Within PBEsol, monoclinic HfSiGe2O8 (#12) is found to have a directional harmonic mean hole mass ⟨1/mh*⟩⁻¹ of 1.587 m_e, a G_Hill of 130.7 GPa, an aggregate Young's modulus Y (VRH) of 331.1 GPa, a Poisson's ratio from the Hill-averaged bulk and shear moduli of 0.266 and a longitudinal acoustic velocity (polycrystalline average) of 7.748 km s⁻¹. Within MACE-MPA-0 (machine-learned potential), monoclinic NiW3B4 (#8) (strained +5.4% in shear between [100] and [010]) is found to have a wavenumber of the lowest-lying optical phonon at the Brillouin zone centre (negative if imaginary) of 72.53 cm^-1. triclinic SrB2SiS6 (#1) was studied in PBEsol, where its G_Hill equals 29.51 GPa, its aggregate Young's modulus Y (VRH) equals 73.89 GPa, its Poisson's ratio from the Hill-averaged bulk and shear moduli equals 0.252, its longitudinal acoustic velocity (polycrystalline average) equals 5.412 km s⁻¹ and its vt (polycrystal) equals 3.117 km s⁻¹. Experiment gives unstrained ZnO (wurtzite, P63mc) a band gap of 3.37 eV. Within HSE06, rhombohedral zinc monoxide (ZnO) (#160) (uniaxial strain ∥ [0001]: +4.5%, transverse dimensions constant) is found to have a theoretical Eg (direct) of 2.279 eV. tetragonal MnFeSi4 (#123) was studied in r2SCAN, where its volume per atom equals 12.5 A^3/atom. Within r2SCAN+rVV10, hexagonal Ti4GaB2S (#187) is found to have a DOS near EF (about ±0.2 eV) of 0.455 states/eV per atom. trigonal Pb2Be2SSe3 (#156) was studied in TM, where its E_f equals -0.47 eV per atom. alpha-SnO (P4/nmm) (-3% uniaxial strain along [110]) was studied in r2SCAN+D3(BJ), where its average Poisson strain equals 0.551 %. Within r2SCAN, rhombohedral BaPd4O8 (#166) (fixed BaNi4O8 cell) (remark: doubtful: a missing or small moment may come from starting with too little spin, or none) is found to have a DOS near EF (about ±0.4 eV) of 0.604 states/eV per atom. Experimentally, Li3Sb (Fm-3m) has a volume of 17.75 Å³/atom (diffraction). cubic trilithium antimonide (Li3Sb) (#223) was studied in vdW-DF2, where its volume per atom equals 18.8 A^3/atom. Measurements on La2Se3 (I-43d) find a band gap of 2.3 eV. Within HSE06, monoclinic dilanthanum triselenide (La2Se3) (#12) is found to have a theoretical Eg (direct) of 2.577 eV. monoclinic Pt3Ni2 (#12) was studied in r2SCAN, where its theoretical electronic band gap equals 0.00 eV. In2Ga2P3Bi (Cmm2) was studied in LDA, where its volume per atom equals 24.7 A^3/atom. Te (P3121) (-0.5% uniaxial strain along [0001]) was studied in PBEsol+D3 (remark: doubtful: it relaxed to a cell whose proportions differ from the given one's by over 8%), where its wavenumber of the lowest-lying optical phonon at the Brillouin zone centre (negative if imaginary) equals 82.99 cm^-1. Within r2SCAN+D3(BJ)-ATM, Ca2In2S5 (P-3m1) (+0.8% biaxial strain in the (0001) plane) is found to have a volume per atom of 25.2 A^3/atom. Within HSE06, cubic MgY2In (#225) (remark: doubtful: it includes the strain energy of another functional's geometry) is found to have an E_f of -0.44 eV per atom.